DFT results

Calculations on ordered In0.6Al0.4P0.8Sb0.2 (R3m, #160) with vdW-DF2 yield an atomic volume of 27.5 Å3/atom.
With r2SCAN+D3(BJ)-ATM, we obtain for TiO2 (Pnma) an atomic volume of 9.7 Å3/atom. Experiment gives it a volume of 11.43 Å³/atom (diffraction).
With r2SCAN, we obtain for Cd2MgS3 (P-3m1, #164) ((0001) plane strained biaxially by +3%) an atomic volume of 20.2 Å3/atom.
With PBEsol, we obtain for In4HgSb4S (R3m, #160) an atomic volume of 32.9 Å3/atom.
With SevenNet-0 (machine-learned potential), we obtain for ZrBi2SrO6 (R3, #146) (under 4 GPa) an atomic volume of 15.5 Å3/atom.
Calculations on Sc2Se3 (Fddd, #70) with r2SCAN yield an atomic volume of 24.2 Å3/atom.
With r2SCAN, we obtain for YCu2Ga3 (P6/mmm) an atomic volume of 16.1 Å3/atom.
Calculations on BaSrGe4Sb4 (P2/m) with rVV10 yield an atomic volume of 30.9 Å3/atom.